Computed values

- L12 TiPd3: SevenNet-l3i5 (machine-learned potential) volume per atom 15.2 Å³/atom; vs lab value: volume = 13.94 Å³/atom (diffraction)
- ReNiSn (P-43m): LDA (VWN) magnetic moment per atom 0.00 μB per atom
- HgPbS2 (P-4m2): AK13 average ε_∞ 6.172, mean long-wavelength refractive index 2.484
- Ag2Cu5 (No. 139), I4/mmm symmetry prior to optimization: BEEF-vdW (remark: doubtful: it includes the strain energy of another functional's geometry) heat of formation 0.08 eV per atom